DFT results

Gd2CuO2N [Immm] by r2SCAN+rVV10 => formation energy from the elements -2.40 eV atom⁻¹
Bi2DyO4I [P4/mmm] by PBE => formation energy from the elements -1.91 eV atom⁻¹
Au3CsS2 [R-3m] by r2SCAN => formation energy from the elements -0.52 eV atom⁻¹
chlorogermane (GeH3Cl) [Cmc21] by r2SCAN+rVV10 => formation energy from the elements -0.25 eV atom⁻¹
MoV4C4 [I4/m] by r2SCAN => formation energy from the elements -0.52 eV atom⁻¹
PtC6Bi2 [R-3m] by r2SCAN+rVV10 => formation energy from the elements -0.01 eV atom⁻¹
LuPO4 [P4/nbm] by r2SCAN => formation energy from the elements -3.11 eV atom⁻¹; vs lab value: LuPO4 (I41/amd): formation enthalpy -1956 kJ/mol (powder, 298.15 K, oxide-melt solution calorimetry)
NbLa3Sb5 [P63/mcm] by PBE => formation energy from the elements -0.92 eV atom⁻¹
Te [Im-3m] by PBE => formation energy from the elements 0.31 eV atom⁻¹; vs lab value: Te (amorphous): formation enthalpy 2.7 kcal/mol (298 K, amorphous precipitate)
Ba9Rb2O9 [I4/mmm] by r2SCAN => formation energy from the elements -2.42 eV atom⁻¹
PbIn2P2 [P63/mmc] by r2SCAN => formation energy from the elements -0.18 eV atom⁻¹
Sr2NiO3 [Cmcm] by r2SCAN => formation energy from the elements -2.14 eV atom⁻¹
RbTlS2 [I4/mcm] by r2SCAN+rVV10 => formation energy from the elements -0.80 eV atom⁻¹
OsCrBa2O6 [P-3m1] by r2SCAN+U => formation energy from the elements -2.46 eV atom⁻¹
copper(II) chloride (CuCl2) [C2/c] by r2SCAN+rVV10 => formation energy from the elements -0.78 eV atom⁻¹; vs lab value: CuCl2 (C2/m): formation enthalpy -220.1 kJ/mol (298 K)
BeRe4Hf9 [P63/mmc] by r2SCAN => formation energy from the elements -0.31 eV atom⁻¹